First-principles data

When Ba2SbVO6 [Pm] is calculated with hybrid DFT (HSE06), the calculated band gap is 0.0 eV. When Cs5Sr2As3 [I4/mmm] (+1.5% biaxial strain in the (100) plane) is calculated with DFT (PBE) (remark: doubtful: the gap is so narrow that the bands may be crossed or inverted), the calculated band gap is 0.0 eV. In experiments on Al0.2Ga0.8Sb (alloy, F-43m), the band gap is 0.94 eV (300 K, cast ingot, p-type 8.6e17 to 2.8e18 cm-3, optical). When Ga4AlSb5 [I-4m2] is calculated with DFT (PBEsol), the calculated band gap is 0.0 eV. Experiment gives unstrained MoC (phase not stated) a band gap of 0 eV (a metal, no gap). When MoC [P63/mmc] (on the lattice of MoN) is calculated with vdW-DF2, the calculated band gap is 0.0 eV. When AuInAsI [P3m1] is calculated with PBEsol+D3, the calculated band gap is 0.0 eV. As measured, unstrained ZnTe (zinc blende, F-43m) has a band gap of 2.25 eV. We ran PBE0@PBE on zinc telluride (-3% biaxial strain in the (110) plane, other dimensions held) and found that its calculated band gap is 2.8 eV. In the lab, unstrained InGaO3 (β-Ga2O3 type, C2/m) shows a band gap of 3.3 eV (approximate). When InGaO3 [R32] (-2.25% biaxial strain in the (10-10) plane) is calculated with DFT (PBEsol), the calculated band gap is 1.4 eV. When Al2AsSb [R3m] is calculated with GW (G0W0 from PBE), the calculated band gap is 1.3 eV. When MnFe4Co3 [Cmm2] is calculated with WC, the calculated band gap is 0.0 eV. We ran DFT (PBE) on PbSnSbBi [R3m] and found that its calculated band gap is 0.0 eV. When LiScCoH5 [P4/nmm] is calculated with hybrid DFT (HSE06) (remark: doubtful: the step to a band edge, which was taken from another method's bands, may not hold here), the calculated band gap is 1.3 eV. When YSc4In3N8 [Pm] (-1% biaxial strain in the (001) plane) is calculated with revPBE, the calculated band gap is 1.2 eV. We ran TPSS on NbW2MoSe8 [Pmm2] and found that its calculated band gap is 0.0 eV. We ran DFT (PBEsol) on calcium phosphide [P-3m1] and found that its calculated band gap is 0.9 eV. We ran GW (G0W0 from PBE) on Cd2SSe [P-4m2] and found that its calculated band gap is 1.6 eV. When YIn3O6 [R3] is calculated with HSE06@PBE, the calculated band gap is 3.5 eV. In the lab, MgGeN2 (Pna21) shows a band gap of 4.28 eV (film, optical transmittance). We ran HSEsol on magnesium germanium nitride [R3m] and found that its calculated band gap is 1.4 eV. When MgPbZnS3 [P3m1] (on the lattice of MgCdZnS3) is calculated with HSE03, the calculated band gap is 0.8 eV. We ran PBE+SOC on L10 PtZn (at 9 GPa) and found that its calculated band gap is 0.0 eV. We ran GLLB-SC on YGe2SbTe5 [P3m1] (-1.5% biaxial strain in the (0001) plane) and found that its calculated band gap is 0.9 eV. We ran DFT (PBEsol) on GeSiO4 [C2] and found that its calculated band gap is 4.3 eV. As measured, NiPS3 (C2/m) has a band gap of 1.6 eV (monoclinic, approximate). When nickel phosphorus trisulfide [C2/m] is calculated with DFT (LDA), the calculated band gap is 0.4 eV. We ran HSE06@PBE on Ge2SiN4 [Imma] (-3% biaxial strain in the (001) plane) and found that its calculated band gap is 3.3 eV. We ran DFT (LDA) on a nanosheet of ScTeCl (-2% uniaxial strain along a shortest lattice vector) and found that its calculated band gap is 2.0 eV.